First-principles data

Compound & Symmetry & Method & Result & observed \\
\hline
PbBiO2Cl & Cmcm & r2SCAN meta-GGA & cell parameter along the b axis 12.513 Å; c-axis lattice parameter 5.595 Å & a = 5.627, b = 12.425, c = 5.575 Å (diffraction, on the paper's own axes) \\
orthorhombic TmAu3 & Pmmn & DFT (PBEsol) & cell parameter along the b axis 5.967 Å & a = 5.068, b = 6.03, c = 4.93 Å (diffraction, on the paper's own axes) \\